Computed values

At the r2SCAN+rVV10 level, the (100) surface plane of La<sub>4</sub>Ac<sub>2</sub>CuW<sub>2</sub>O<sub>13</sub>Cl<sub>5</sub> (space group P-1) shows an E<sub>vac</sub> − E<sub>VBM</sub> of 5.04 eV.
At the r2SCAN+U level, Co<sub>2</sub>Mn<sub>4</sub>O<sub>11</sub> (space group P-1) shows an E<sub>f</sub> of -1.61 eV per atom.
At the r2SCAN level, PbO2 (space group Pnma) shows an E<sub>f</sub> of -0.90 eV per atom. Experiment gives PbO2 (plattnerite, P42/mnm) a formation enthalpy of -277.4 kJ/mol, or -0.9584 eV/atom (298.15 K).
At the r2SCAN+rVV10 level, Rb<sub>4</sub>Sr<sub>2</sub>ZrNbO<sub>7</sub>N (space group Pc) shows a computed minimum direct band gap of 3.35 eV.
At the r2SCAN level, the (001) surface plane of Ba<sub>6</sub>Ca<sub>2</sub>HgSe<sub>3</sub>O<sub>18</sub> (space group Immm) shows a surface formation energy of 0.87 J m⁻².
According to r2SCAN+rVV10, EuHg<sub>4</sub>P<sub>12</sub>Te (space group P-6) (remark: the magnetic order is undecided) has a largest local moment of 6.84 Bohr magnetons, a magnetization of 0.20 T, a magnitude of the spin polarisation P at the Fermi energy of 73 % and an energy gain of the FM state over the most stable alternative spin configuration of 0.0 meV per magnetic atom.
At the r2SCAN level, the (011) surface plane of Sc<sub>2</sub>Fe<sub>2</sub>RuAl (space group Cmcm) shows a workfunction of 3.47 eV.
At the GW (G0W0@HSE06) level, CdIn3GeN5 (space group C2221) (start: HSE06) shows a computed energy band gap of 1.23 eV.
At the HSE06+D3 level, BSe (space group P63mc) shows a computed minimum direct band gap of 3.57 eV, a bandgap calculated with spin–orbit coupling (SOC) of 2.45 eV, a ρ of 4.82 g cm⁻³ and an energy relative to competing phases of 12 meV atom⁻¹.
At the r2SCAN level, the (201) surface plane of UHf<sub>3</sub>C<sub>4</sub> (space group Pmmm) shows a surface formation energy of 1.59 J m⁻².
According to r2SCAN+rVV10, the (010) surface plane of Zn<sub>3</sub>Se<sub>2</sub>S (space group Cmc2<sub>1</sub>) has a surface formation energy of 0.55 J m⁻².
According to r2SCAN+rVV10, Rh<sub>2</sub>GaAs (space group P2<sub>1</sub>) has a bulk modulus K of 117 GPa.
At the r2SCAN level, CaPtIn<sub>4</sub> (space group Cmcm) shows a computed energy band gap of 0.00 eV.
At the r2SCAN level, V<sub>8</sub>CoAl (space group P4/mmm) shows a largest local moment of 1.54 Bohr magnetons, a magnetization of 0.00 T, a magnitude of the spin polarisation P at the Fermi energy of 0.00 % and an energy gain of the FM state over the most stable alternative spin configuration of -25 meV per magnetic atom.
At the r2SCAN+rVV10 level, AgRh<sub>2</sub>O<sub>4</sub> (space group R-3m) shows a shear modulus of elasticity of 38 GPa and a Young's modulus E of 103 GPa.
According to r2SCAN, Ca<sub>2</sub>Pt (space group Fm-3m) has a magnetic moment of 0.00 μB per atom.
At the a hybrid's calculation of manganese's light (HSE06 ΔSCF on r2SCAN+U's structure, scaled to measurement) level, ZnIn(PO4)(SO4) (space group I-4m2) shows an emission energy E<sub>em</sub> of Mn²⁺ of 2.59 eV.
According to r2SCAN+rVV10, the (100) surface plane of Al<sub>3</sub>AsP<sub>2</sub> (space group Cmc2<sub>1</sub>) has a surface formation energy of 1.00 J m⁻².
According to r2SCAN+U, Ba4La2Fe3GaO12F2 (space group Pmma) has a bulk modulus K of 122 GPa.
According to r2SCAN+rVV10, Al<sub>2</sub>Te<sub>2</sub>Se (space group Imm2) has a magnetic moment of 0.00 μB per atom.
According to r2SCAN+rVV10, F₂₄K₈Mg₇Ru (space group #221) has a magnetic moment of 0.00 μB per atom.
At the PBEsol level, Ti<sub>2</sub>AgC (space group P-3m1) shows a volume of 13.8 Å3/atom.
At the HSE06 level, vaterite-type yttrium orthoborate (space group C2/c) (carriers: electrons) shows a HSE06 electron effective mass along the lightest direction of 1.27 m0, a maximum eigenvalue of the electron effective mass tensor at the HSE06 level of 3.16 m0, an assured electron DOS mass m<sub>de</sub> calculated with the HSE06 hybrid functional of 1.92 m0, an n-type Fermi surface complexity factor N<sub>v</sub>*K* from HSE06 of 1.7, an assured electron Fermi-surface complexity factor N<sub>v</sub>*K* at the HSE06 level of 1.1 and a min[E<sub>CB2</sub>(k) − E<sub>CB1</sub>(k)] for k near the CBM (HSE06) of 0.11 eV.
At the PBEsol level, Tl<sub>3</sub>Si<sub>26</sub> (space group P-3m1) shows a ρ of 3.63 g cm⁻³, an energy relative to competing phases of 39 meV atom⁻¹ and a total DOS at the Fermi energy of 0.06 per eV per atom.
At the r2SCAN+rVV10 level, NaHf<sub>8</sub>Cu<sub>4</sub>Si<sub>8</sub>P<sub>4</sub>Te<sub>2</sub>Se<sub>2</sub>Cl (space group I4/mmm) shows an E<sub>f</sub> of -0.90 eV per atom.
At the r2SCAN level, SrCaFe<sub>2</sub>O<sub>5</sub> (space group P2<sub>1</sub>2<sub>1</sub>2<sub>1</sub>) shows an E<sub>f</sub> of -2.40 eV per atom.
At the r2SCAN+U level, AgCu5Ge5BO18 (space group P1) shows a bulk modulus K of 70 GPa.
According to r2SCAN, YCF (space group C2/m) has an E<sub>f</sub> of -2.21 eV per atom.
At the r2SCAN level, BaSi<sub>2</sub>Te<sub>5</sub> (space group Fd-3m) shows an E<sub>f</sub> of -0.60 eV per atom.
According to r2SCAN, Ti<sub>16</sub>C<sub>5</sub>N<sub>3</sub> (space group Cm) has a volume of 12.9 Å3/atom.
At the r2SCAN+rVV10 level, NaMg<sub>3</sub>AlTe<sub>5</sub> (space group P2<sub>1</sub>3) shows a ρ of 3.99 g cm⁻³, an energy relative to competing phases of 30 meV atom⁻¹ and an energy of cohesion of 3.20 eV per atom.
According to PBEsol, KNb<sub>13</sub>O<sub>33</sub> (space group Pmmm) has a ρ of 4.17 g cm⁻³ and an energy relative to competing phases of 21 meV atom⁻¹.